{"formula": "spinel nickel germanate", "xc": "rigid-ion Morse (force field)", "volume per atom [Å3/atom]": 10}
{"formula": "MgCd2Cl6", "sg": "#12", "xc": "LDA", "volume per atom [Å3/atom]": 23}
{"formula": "KRbMg3GeP4", "sg": "#3", "xc": "r²SCAN", "volume per atom [Å3/atom]": 25}
{"formula": "wolframite-type indium vanadate", "case": "under biaxial strain of +1.5% in the (001) plane", "measured": "unstrained InVO4 (Cmcm): volume = 13.53 Å³/atom (diffraction)", "xc": "r²SCAN+rVV10", "volume per atom [Å3/atom]": 11}